First-principles data

Within r2SCAN+rVV10, Zn3Al2S6 (space group R3) is found to have an incompressibility of 56 GPa. Ca2Ru3O8 (space group C2/m) was studied in HSE06, where its calculated Eg^dir equals 1.85 eV. Within r2SCAN, Tm6Ni2Sn (space group Immm) (wavelength: 430, thickness: 10) is found to have a smallest eigenvalue of the plasma frequency tensor of 1.55 eV, a plasma frequency anisotropy ωp,mid/ωp,max along the principal axes of 0.97, a reflectance R at λ = 430 nm of 49 %, a plasmonic quality factor −ε1/ε2 at 430 nm of 0.10, a L* colour parameter of 77 and a CIELAB red–green component of 1. Ti3Pd2 (space group I4/mmm) was studied in r2SCAN, where its volume per atom equals 15.8 Å³ per atom. GdAl22O34 (space group P-1) was studied in r2SCAN, where its shear modulus G equals 74 GPa and its modulus of elasticity equals 193 GPa. Within r2SCAN+rVV10, the (20-1) surface of Tl2PbZrSe4 (space group C2/c) is found to have a γ_surf of 0.39 J/m². the (110) La3ZnO surface (space group Pm-3m) was studied in r2SCAN+rVV10, where its workfunction equals 2.62 eV. Sr-åkermanite (Sr2MgSi2O7) (space group P-421m) was studied in r2SCAN, where its volume per atom equals 13.8 Å³ per atom. Measurements on Sr2MgSi2O7 (P-421m) find a volume of 13.81 Å³/atom (293 K, diffraction). rutile-type silica was studied in r2SCAN with the gap of HSE06, with independent particles, where its highest principal refractive index n_max (λ → ∞) equals 1.79 and its WDD single-effective-oscillator energy Eo equals 16.2 eV. BeAl2Te4 (space group I-4) was studied in HSE06, where its magnetization M equals 0.00 μB per atom. Within r2SCAN, the (110) Hf6Os7Al16 surface (space group Fm-3m) is found to have a γ_surf of 2.01 J/m². Within phonons alone in r2SCAN, at 300 K, ScAg2 (space group I4/mmm) is found to have an electron mean free path λ at room temperature (r2SCAN, with any SOC correction) of 19.0 nm and a resistivity due to phonon scattering at room temperature, calculated with the r2SCAN functional and any correction for spin-orbit interaction of 9.20 uOhm cm. Within r2SCAN+rVV10, the (312) Cs4O surface (space group I4_1/amd) is found to have a γ_surf of 0.08 J/m². Within r2SCAN, Al2Sn2S5 (space group Pna2_1) is found to have a magnetization M of 0.00 μB per atom. Within r2SCAN+rVV10, Ag2ZnSnTe3Se (space group Cm) is found to have an incompressibility of 48 GPa. Within r2SCAN, YHfCoAs2 (space group P63mc) is found to have a magnetization M of 0.00 μB per atom.